DFT (PBE) predicts that In3Cu5O4 (space group Cm) (at 5 GPa) has a calculated band gap of 0.00 eV.
PET-MAD-S 1.6 (machine-learned potential) gives γ-trisilicon tetranitride (under 3 GPa) a volume of 8.2 Å³ per atom. Measurements on Si3N4 (P63/m) at ambient pressure find a volume of 10.42 Å³/atom (diffraction).